triclinic Zn2Ag13 [P-1, No. 2], (201) face / r2SCAN / work function: 4.19 eV
rhombohedral In31AuP31I [R3m, No. 160] / r²SCAN+rVV10 / density: 4.89 g/cm³ / energy above competing phases: 23 meV/atom / cohesive energy: 3.41 eV/atom
BSBr [Pca21], (010) surface / r²SCAN+rVV10 / surface energy: 0.14 J/m²
tetragonal VBa3O5 [P4/ncc, No. 130] / r2SCAN (remark: the magnetic order is undecided) / largest atomic moment: 0.70 μB / magnetisation: 0.00 T / lead of parallel spins over the best other order: 0.0 meV per magnetic atom
Ba5Sc2Ti2O11F2 [I4/mmm], (001) surface / r2SCAN / ionization energy: 3.54 eV
Fe2P-type Pd2Ge, (11-21) face, slab: large / the study of adsorption in BEEF-vdW (on RPBE's structures) / spread of the adsorption energy of H over BEEF-vdW's ensemble: 0.10 eV / spread of the adsorption energy of S over BEEF-vdW's ensemble: 0.19 eV / spread of the adsorption energy of H less that of S over BEEF-vdW's ensemble: 0.11 eV
trigonal Al3CuPd2 [P-3m1, No. 164], neutral Cu vacancy / r2SCAN / change of the net moment by a vacancy: 0.00 μB
monoclinic Ti2Mn2F15 [P2_1, No. 4] / r²SCAN+U+rVV10 / calculated band gap: 1.13 eV
monoclinic RuCoTe4 [P2_1/c, No. 14], interstitial H atom / r2SCAN / binding energy of one added H atom: -0.62 eV / volume that one added H atom takes up: 6.8 Å³ / change of the cell's net moment with one H atom added: 0.98 μB
monoclinic ordered Cs0.5Na0.5BaHgSeSF [C2/m, No. 12] / r²SCAN+rVV10 / bulk modulus: 38 GPa
hexagonal Zr2Sc5Pb2N6 [P6_3/mmc, No. 194] / r²SCAN+rVV10 / shear modulus: 99 GPa / Young's modulus: 239 GPa
hexagonal Pd3Y7 [P6_3mc, No. 186], without spin polarization / r2SCAN / volume: 27.1 Å³ per atom
antiperovskite Mg3AsN / r²SCANh / calculated band gap: 2.54 eV
KBaPbF5 [P3m1] / r²SCAN+U / magnetic moment: 0.00 μB per atom
monoclinic MoO3 [P2/c, No. 13] / r2SCAN / volume: 13.5 Å³ per atom; vs experiment: MoO3 (Pnma): volume 12.69 Å³/atom (diffraction)
trigonal ordered NaSn0.75Ge0.25P [P3m1, No. 156], (11-20) face / r²SCAN+rVV10 / surface energy: 0.87 J/m²
triclinic Na7EuBe8SiO32As7 [P1, No. 1] / r2SCAN / bulk modulus: 68 GPa
monoclinic PmTl3Cl6 [P2_1/c, No. 14], (10-1) face / r²SCAN+rVV10 (remark: perhaps lowered by a distortion) / surface energy: 0.23 J/m²
Rh3Zn4 [R-3] / r2SCAN / shear modulus: 67 GPa / Young's modulus: 179 GPa
rhombohedral AuPt3Sb8 [R-3, No. 148] / r²SCAN+rVV10 / mean energy of a set of vacancies: 1.87 eV
W4Si8N16F [P63mc] / r2SCAN / volume: 11.8 Å³ per atom
Hf2RePt [Fm-3m], (110) surface / r2SCAN / surface energy: 2.02 J/m²
tetragonal SnNi2Zr2 [P4/mbm, No. 127] / r2SCAN / magnetic moment: 0.00 μB per atom
monoclinic CaSr2Li4Ge2N6 [Cm, No. 8], (131) face / r2SCAN / surface energy: 0.95 J/m²
orthorhombic Fe2ScSiC [Cmcm, No. 63] / r2SCAN / volume: 12.4 Å³ per atom
CaHfGeO5 [C2/c] / r2SCAN / density: 5.81 g/cm³ / energy above competing phases: 0 meV/atom / cohesive energy: 6.33 eV/atom
monoclinic Bi7Pt2Ba3 [P2/m, No. 10], (22-1) face / r²SCAN+rVV10 / surface energy: 0.56 J/m²
SrBi4ZnO12 [P21/m] / r²SCAN+rVV10 / shear modulus: 34 GPa / Young's modulus: 90 GPa
orthorhombic Ru2PrB2 [Fddd, No. 70], (010) face / r2SCAN / work function: 3.94 eV
inverse spinel Ga2NiO4 [Imma, No. 74] / r²SCAN+U+rVV10 / calculated least direct gap: 2.80 eV / calculated band gap with spin-orbit coupling: 2.67 eV; vs experiment: Ga2NiO4 (alloy, Fd-3m): band gap 3.8 eV (film, spectroscopic ellipsometry)
orthorhombic ordered Ta0.5Nb0.5B [Pmn2_1, No. 31] / r2SCAN / density: 10.82 g/cm³ / energy above competing phases: 4 meV/atom / cohesive energy: 7.56 eV/atom / states at Fermi level: 0.19 per eV per atom
rhombohedral TiLiB3 [R-3m, No. 166] / r2SCAN / calculated band gap: 0.00 eV